Task: estimate the HSE06 result for ZnLi<sub>3</sub>Fe<sub>8</sub>Ge<sub>4</sub> [I4/mmm] (remark: doubtful: the cell isn't fully relaxed).
Answer: DOS within ~0.4 eV of E<sub>F</sub> 0.304 states/eV per atom, spin polarization near E<sub>F</sub> -11.01 % and max. atomic spin moment m<sub>s</sub> 3.280 μB

Q: What does r²SCAN give for Sr2WTiO6 [C2/m]?
A: The DOS within ~0.2 eV of E<sub>F</sub> is 0.286 states/eV per atom.

Task: estimate the LDA result for hydrogen iodide (HI) [Fm-3m] (at 1.5 GPa).
Answer: cell volume per atom 17 Å³/atom
In experiments on HI (C2/c) at ambient pressure, the volume is 28.91 Å³/atom (diffraction).

Q: What does HSE06 give for CoAuO<sub>2</sub> [P6<sub>3</sub>/mmc] (-1.5% [0001] uniaxial strain)?
A: The cell volume per atom is 11 Å³/atom.